Simulation summary

1. LiNiGa2 [Fm-3m]: LDA volume per atom 12 Å³/atom
2. SnGeSiN4 [Cm], -1% biaxial strain in the (001) plane: PET-OMat-S+D3(BJ) (machine-learned potential) volume per atom 10 Å³/atom
3. In3BP4 [P-43m], at 1 GPa: GFN1-xTB (tight binding) volume per atom 22 Å³/atom
4. TaWCo6 [P-6m2]: GGA-PBEsol volume per atom 11 Å³/atom
5. Ba2BiNbO6 [P4/mmm], P = 6 GPa: PET-OMAD-S (machine-learned potential) volume per atom 15 Å³/atom
6. AlNbO4 [Cmmm], +2% uniaxial strain along [001]: LDA volume per atom 10 Å³/atom
7. wurtzite ZnTe: PBEsol+D3(BJ) volume per atom 28 Å³/atom [measured: volume 27.59 Å³/atom (diffraction)]
8. SiGe [P-3m1], -1.5% uniaxial strain along [0001]: Tersoff (force field) volume per atom 21 Å³/atom
9. YAlO3 [R-3c], -1.5% equibiaxial strain in (0001): GGA-PBE volume per atom 10 Å³/atom [measured: unstrained YAlO3 (P63/mmc): volume 12.34 Å³/atom (diffraction)]
10. ordered Ge0.5Si0.5O2 [C2], P = 9 GPa: GGA-PBEsol volume per atom 12 Å³/atom
11. BaSr2Nb3O9 [P4/mmm], -1.5% biaxial strain in the (001) plane: GGA-PBEsol volume per atom 13 Å³/atom
12. AuGa3 [Pm-3n], P = 5 GPa: r²SCAN+SOC volume per atom 17 Å³/atom
13. InAlO3 [R32]: SevenNet-l3i5 (machine-learned potential) volume per atom 11 Å³/atom
14. rutile-type RhO2: GGA-PBE volume per atom 11 Å³/atom
15. Ta2MoZn [Fm-3m]: PET-OMAD-S (machine-learned potential) volume per atom 16 Å³/atom
16. Fe3Sn [Pm-3m]: CHGNet 0.3.0 (machine-learned potential) volume per atom 14 Å³/atom [measured: Fe3Sn (P63/mmc): volume 13.98 Å³/atom (diffraction)]
17. Fe6Co5Ni [Pmmm], ε_[010] = -1.6%, uniaxial: EAM (force field) volume per atom 11 Å³/atom
18. SnO2 [P6222]: r²SCAN volume per atom 23 Å³/atom [measured: SnO2 (P42/mnm): volume 11.97 Å³/atom (diffraction)]
19. PbSnSSe [R3m], -0.8% biaxial strain in the (0001) plane: GGA-PBEsol volume per atom 26 Å³/atom
20. TaVW2 [Pmmm]: r²SCAN volume per atom 16 Å³/atom
21. KTaO2S [P4/mmm], P = 5 GPa: SevenNet-l3i5 (machine-learned potential) volume per atom 16 Å³/atom
22. LiCl [P63mc]: GGA-PBEsol volume per atom 20 Å³/atom [measured: LiCl (Fm-3m): volume 17.00 Å³/atom (diffraction)]
23. Cu2AuAg [Pmm2], -0.5% equibiaxial strain in (001): GGA-PBEsol volume per atom 14 Å³/atom
24. Cu2CdTiTe4 [I-42m], ε_[110] = -0.5%, uniaxial: PET-MAD-S 1.6 (machine-learned potential) volume per atom 29 Å³/atom
25. Co2SiO4 [Fd-3m], -2% uniaxial strain along [001]: GGA-PBE volume per atom 10 Å³/atom [measured: unstrained Co2SiO4 (Pnma): volume 10.56 Å³/atom (diffraction)]
26. Zr5AlSiC3 [R3m]: r²SCAN volume per atom 16 Å³/atom
27. SnSi5C4Ge2 [P3m1], +0.5% equibiaxial strain in (10-10): GGA-PBE volume per atom 15 Å³/atom
28. BaPbNb2O6 [Fm-3m]: vdW-DF-cx volume per atom 14 Å³/atom
29. rock-salt KI: r²SCAN volume per atom 45 Å³/atom [measured: volume 44.09 Å³/atom (diffraction)]
30. Mg3MnO4 [C2/m], ε_[001] = -0.75%, uniaxial: rigid-ion Morse (force field) volume per atom 10 Å³/atom
31. Ge2Sn5C5 [P3m1], P = 1 GPa: r²SCAN volume per atom 18 Å³/atom
32. Zn3SiO5 [P4/nmm], +0.5% equibiaxial strain in (001): PET-OMAD-S (machine-learned potential) volume per atom 11 Å³/atom